Sc4Rh8Zn2CdGa (space group I4/mmm, No. 139) by DFT-r2SCAN → lattice parameter a 6.254 Å, length of lattice vector c 12.46 Å, density 8.965 g/cc, average nearest-neighbor distance 2.677 Å
KCdN3O6 (space group R3, No. 146) by DFT-PBEsol → lattice parameter a 7.600 Å, length of lattice vector c 9.048 Å, density 3.187 g/cc, average nearest-neighbor distance 1.513 Å [experimental value: a = 7.589 Å (295 K, X-ray powder diffraction)]